Computed values

- CeRuSi in P4/nmm: MACE-MPA-0 (machine-learned potential) volume per atom 20 Å^3/atom [experiment: volume = 20.24 Å³/atom (diffraction)]
- In6N5P in Cm: DFT-PBEsol volume per atom 17 Å^3/atom